DFT results

At the MACE-MPA-0 (machine-learned potential) level, Hf2Ge (I4/mcm, no. 140) (+1.5% strain applied along the [110] axis) shows a mean atomic volume of 19.5 Å³/atom.
At the rev-vdW-DF2 level, Bi3Se4 (R-3m, no. 166) (biaxial ε∥ = -3%, (0001) plane) shows a mean atomic volume of 28.8 Å³/atom. When unstrained Bi3Se4 (R-3m) is measured, the volume is 29.67 Å³/atom (diffraction).
According to DD-PBE0, FrK2Ag3Sb2 (R-3m, no. 166) has a theoretical VBM–CBM gap of 1.50 eV.
At the GW (G0W0 from PBEsol) level, C12H16NiO2S8 (P-1) (at 2 GPa) shows a theoretical Eg (direct) of 1.499 eV.
At the r²SCAN level, IrTl2BiO8 (Cmmm, no. 65) shows a D(E) averaged from about 0.4 eV below to about 0.4 eV above EF of 0.138 states/eV per atom, a spin polarization P close to the Fermi level of 31.89 % and a maximum local spin moment of 1.097 Bohr magnetons.
At the PET-OMat-S (machine-learned potential) level, TiPdNiAl (P-6m2, no. 187) (biaxial ε∥ = +1%, (10-10) plane) shows a mean atomic volume of 14.9 Å³/atom.
According to PET-OMAD-S (machine-learned potential), Cd2LaRh (Cmcm, no. 63) (+3% strain applied along the [010] axis) (remark: doubtful: it relaxed to a cell whose proportions differ from the given one's by over 8%) has an energy difference ΔE with respect to the unstrained lattice of 4.423 meV/atom and a σ (uniaxial, tension positive) of 1.849 GPa.
According to LDA, YAgCuSn (F-43m, no. 216) has a mean atomic volume of 18.4 Å³/atom.
At the r²SCAN level, Ta3MoN2 (P3m1, no. 156) shows a mean atomic volume of 13.1 Å³/atom.
At the mBJ+SOC level, dreyerite (bismuth vanadate) (biaxial ε∥ = +2.4%, (001) plane) shows a theoretical Eg (direct) of 3.029 eV.
At the TASK level, Mg2CdCl6 (C2/m, no. 12) shows a hole effective mass (harmonic mean over directions) of 2.614 m0.
At the PBEsol level, SnGe3O8 (C2/m) shows an electron effective mass of 0.21 m0.
At the PBEsol level, LaAu4Cd3 (P4/mmm, no. 123) shows a mean atomic volume of 22.7 Å³/atom.
At the PBEsol level, CsSnI2Br (Pmmm, no. 47) shows a theoretical Eg (direct) of 1.488 eV. In the lab, CsSnI2Br (alloy, Pm-3m) shows a band gap of 1.41 eV (film, 295 K, diffuse reflectance).
At the HSE03 level, MgPb3S3Se (Pmmm, no. 47) shows a theoretical Eg (direct) of 0.460 eV.
At the r2SCAN+D3(BJ) level, Ti2Pt3S4Se6 (P3m1, no. 156) (remark: doubtful: it includes the strain energy of another functional's geometry) shows an E_f of -0.84 eV per atom.